DFT results

orthorhombic Bi2WO6 [Pca21]; HSE06; volume 14.1 Å³ per atom; vs measured: volume = 13.55 Å³/atom (diffraction)
B33 ZrNi [Cmcm]; revPBE; formation enthalpy -0.47 eV atom⁻¹; vs measured: formation enthalpy = -101 kJ/mol (give or take 0.016, by direct synthesis calorimetry)
chalcopyrite ZnGeAs2; r2SCAN-L; volume 22.9 Å³ per atom; vs measured: volume = 22.40 Å³/atom (diffraction)
tarapacaite (K2CrO4); vdW-DF3-opt2; a-axis lattice constant 7.604 Å; lattice parameter b 5.824 Å; c-axis lattice parameter 10.293 Å; vs measured: a = 5.92 Å (oP28, on the paper's own axes)